First-principles data

- tetragonal AgAl (#141), in the AgIn lattice: r2SCAN density of states within about 0.2 eV of the Fermi energy 0.372 states/eV per atom, intraband plasma frequency ωp (isotropic average) 8.233 eV, in-plane Drude plasma frequency 8.359 eV, intraband plasma frequency ωp (E ∥ c) 7.975 eV, orientationally averaged ρλ figure of merit 8.822 10⁻¹⁶ Ω m², ρλ figure of merit for basal-plane transport 8.669 10⁻¹⁶ Ω m²
- trigonal MoRuIrO6 (#156): revTPSS net spin moment 0.21 μ_B/atom
- MoIrNiZn (I-4m2), on the lattice of TaIrNiZn: HSE06 net spin moment 0.24 μ_B/atom
- tetragonal ScHfZnGa (#99): PBEsol (remark: without LO-TO splitting) highest phonon wavenumber at q = 0 (without LO–TO splitting) 228 cm^-1
- rhombohedral BiInSe2 (#160), in the YInSe2 lattice: HISS calculated band-gap energy 0.60 eV
- orthorhombic La2PdIrAl4 (#38): r2SCAN mass per unit volume 6.679 g/cc, ⟨dNN⟩ 2.673 angstrom, lattice constant a 7.167 angstrom, unit-cell parameter b 4.224 angstrom, unit-cell edge length c 11.24 angstrom, average Al-site bond length (12 nearest neighbors) 3.109 angstrom
- CsBiSTe (R3m): r2SCAN lowest optical phonon frequency at Γ (imaginary shown as negative) 38.05 cm^-1, mean clamped-ion dielectric constant 8.531, static refractive index n(0) averaged over directions 2.921
- NaCl-type GaN: r2SCAN lattice constant a 4.217 angstrom, mass per unit volume 7.416 g/cc, ⟨dNN⟩ 2.108 angstrom, mean separation ⟨d⟩ between nitrogen and its 6 closest neighbors 2.108 angstrom; vs experiment: GaN (wurtzite, P63mc): density 6.15 g/cm³ (300 K)
- Ag2Ni3Sn2 (R-3m): r2SCAN+rVV10 density of states within about 0.2 eV of the Fermi energy 0.434 states/eV per atom
- trigonal ordered In0.5Ga0.5P0.5As0.5 (#156), (10-10) biaxial strain, ε = +1.6%: PBEsol (remark: without LO-TO splitting) highest phonon wavenumber at q = 0 (without LO–TO splitting) 341 cm^-1
- tetragonal PtIrSi (#129): MACE-MPA-0 (machine-learned potential) atomic volume 14.9 A^3/atom
- A15 V3Pt, [110] axis strained uniaxially by +0.75%: HISS atomic volume 13.5 A^3/atom; vs experiment: unstrained V3Pt (Pm-3n): volume 13.95 Å³/atom (diffraction)